According to LDA, Cd5Hg3Te8 (Pm) (Pm order with 50% unlike pairs) (remark: doubtful: the gap is so narrow that the bands may be crossed or inverted) has a calculated minimum vertical band gap of 0.062 eV.
According to PBE, PbMgLi2Ge2 (R3m, #160) has a crystal density of 4.788 g/cm3, an average distance from each atom to its closest neighbor of 2.723 Å, a cell parameter a of 4.573 Å, a lattice parameter c of 22.44 Å and an average of the 10 shortest interatomic distances from the Pb site of 3.134 Å.
At the PBE+D3(BJ) level, TaWS3Se (P3m1, #156) shows an atomic volume of 19 Å^3/atom.
According to RPBE, FeVO4 (Cmcm) (+0.75% shear strain between [001] and [010]) (remark: not the ground state) has a largest single-site spin moment (m_max) of 3.985 Bohr magnetons. Experiment gives unstrained FeVO4 (P-1) an ordered moment of 4.51 μB (for Fe, the largest of three sites, along the ellipse's major axis, at 2 K, by neutron diffraction).